Be1 Ge1 N2 in P-4m2
functional: r2SCAN
bulk modulus B: 215 GPa

KLa4InTe4 in P2/m
functional: r2SCAN+rVV10
bulk modulus B: 40 GPa

Fe4 Hf1 Si2 Zr1 in P4/mmm
functional: r2SCAN
bulk modulus B: 224 GPa

Sr1 Zn4 in I4/mmm
functional: r2SCAN
bulk modulus B: 55 GPa

Al2 Li1 Mg2 P1 Te4 in P2<sub>1</sub>/c
functional: r2SCAN
bulk modulus B: 31 GPa

Ba9 O2 Pd6 in R-3
functional: PBEsol
bulk modulus B: 31 GPa

Co6Pt18BP3 in Pmmm
functional: r2SCAN
bulk modulus B: 231 GPa

Sc2Ti3Si4 in Pnma
functional: r2SCAN
bulk modulus B: 124 GPa

Mg1 N4 Re1 Sc1 in P4<sub>1</sub>22
functional: r2SCAN
bulk modulus B: 182 GPa

F1 Li1 Mg1 O1 in P4/nmm
functional: r2SCAN
bulk modulus B: 118 GPa

gamma-CsPbCl<sub>3</sub>
functional: r2SCAN+rVV10
bulk modulus B: 24 GPa
experiment: bulk modulus 25.4 GPa (3D perovskite, single crystal, equation-of-state fit to published single-crystal X-ray data)

Ac2MgSiN4 in P3121
functional: r2SCAN
bulk modulus B: 133 GPa

Be15 Co8 Ti6 in Fm-3m
functional: r2SCAN
bulk modulus B: 126 GPa

Cl5 Rh1 Sn1 in P2<sub>1</sub>2<sub>1</sub>2<sub>1</sub>
functional: r2SCAN
bulk modulus B: 6 GPa

Bi4 Pb1 S7 in P-3m1
functional: r2SCAN+rVV10
bulk modulus B: 37 GPa

C1 N2 Sr1 Zr2 in P-3m1
functional: r2SCAN
bulk modulus B: 181 GPa